Simulation summary

We ran MS2 on Cd2SbTaAs4 [Pmm2, No. 25] (same cell size and shape as Zn2SbTaAs4) and found that its calculated band gap is 0.00 eV.
We ran PET-OMat-S+D3(BJ) (machine-learned potential) on palladium thiophosphate [P-3m1, No. 164] (biaxial ε∥ = -1%, (0001) plane) and found that its volume is 21.4 Å³/atom. Experiment gives unstrained Pd3P2S8 (P-3m1) a volume of 22.54 Å³/atom (diffraction).